Simulation summary

compound & space group & case & functional & theoretical band gap [eV] & expt. \\
\hline
monoclinic Ru2W2CN & #6 & - & HSE06 & 0.00 & - \\
monoclinic HfSSe & #11 & - & SOGGA & 0.62 & - \\
rhombohedral Ga2Zn2Ca2Sr & #166 & - & HSE06 & 0.00 & - \\
orthorhombic BeHgMgS3 & #44 & biaxial ε∥ = -1.5%, (001) plane & r2SCAN & 1.97 & - \\
tetragonal SnLi2MgTe4 & #82 & P = 1 GPa & r2SCAN & 1.52 & - \\
Ni7Ge & Fm-3m & +1.2% biaxial strain in the (001) plane & r2SCAN+rVV10 & 0.00 & - \\
tetragonal BeNaP & #129 & - & r2SCANh & 2.45 & - \\
monoclinic Zn2MgCaBa2Se6 & #12 & - & GLLB-SC & 3.60 & - \\
AlFBrI & R3m & - & DD-PBE0 & 2.30 & - \\
hexagonal Zn3Rh2La & #191 & uniaxial [1-100] strain of +2% & HISS & 0.00 & - \\
Hf2Ge & I4/mcm & +0.5% uniaxial strain along [110] & r2SCAN & 0.00 & unstrained Hf2Ge (I4/mcm): band gap 0 eV (metallic, no gap) \\
TiPdAs & P-62m & - & r2SCAN & 0.00 & - \\
Zr3In2Si & P4/mmm & - & HSE06 & 0.00 & - \\
Föppl-structure LiO & - & (11-20) plane strained biaxially by +2%, remaining dimensions unchanged & HISS & 5.48 & unstrained LiO (P63/mmc): optical gap 3.0 eV (powder, 295 K, UV/Vis diffuse reflectance) \\
tetragonal InGa2AsBi2 & #119 & - & HSE06 & 0.00 & - \\
SrPbS2 & P4/mmm & - & MS1 & 1.11 & - \\